Y3MgH8 in Pm-3m was studied in r2SCAN, where its computed bandgap equals 0.0 eV.
Within PBEsol, the thallium barium bismuth oxide TlBa2BiO6 in Fm-3m is found to have a computed bandgap of 0.0 eV.
the calcium manganese antimonide CaMn2Sb2 in P-3m1 was studied in HSE06, where its computed bandgap equals 0.9 eV.
Within HSE06, LuAsO4 in I41/a is found to have a computed bandgap of 5.9 eV.
Within r2SCAN, KSiBO4 in Pna21 is found to have a computed bandgap of 5.8 eV.
intermetallic CaPaPt4 in I4mm was studied in r2SCAN, where its computed bandgap equals 0.0 eV.
BaRhPdAs2 in I-4m2 was studied in PBEsol, where its computed bandgap equals 0.0 eV.
Within HSE06, the potassium lithium niobium oxide K2LiNbO4 in Amm2 is found to have a computed bandgap of 3.8 eV.
the rubidium beryllium fluoride RbBe2F5 in C2 was studied in DD-r2SCANH with spin-orbit coupling, where its computed bandgap equals 13.9 eV.
β-Ca2SiO4 in P21/c was studied in r2SCAN, where its computed bandgap equals 5.6 eV.
CuAlTe2 in I-42d was studied in DD-r2SCANH with spin-orbit coupling, where its computed bandgap equals 2.2 eV. In the lab, CuAlTe2 (I-42d) shows a band gap of 2.06 eV.
Ba3B6O11F2 in P21 was studied in HSE06, where its computed bandgap equals 7.1 eV.
the silver magnesium iodide Ag2MgI4 in I-42m was studied in DD-r2SCANH with spin-orbit coupling, where its computed bandgap equals 4.1 eV.
Within HSE06, Rb3SnP3S8 in Cmcm is found to have a computed bandgap of 2.1 eV.
Within HSE06, LaAgSiS4 in I-4 is found to have a computed bandgap of 1.5 eV. When LaAgSiS4 (P21/c) is measured, the band gap is 3.33 eV.
Within r2SCAN+rVV10, the lanthanum lutetium tungsten nitride LaLuW2N6 in Pc is found to have a computed bandgap of 1.2 eV.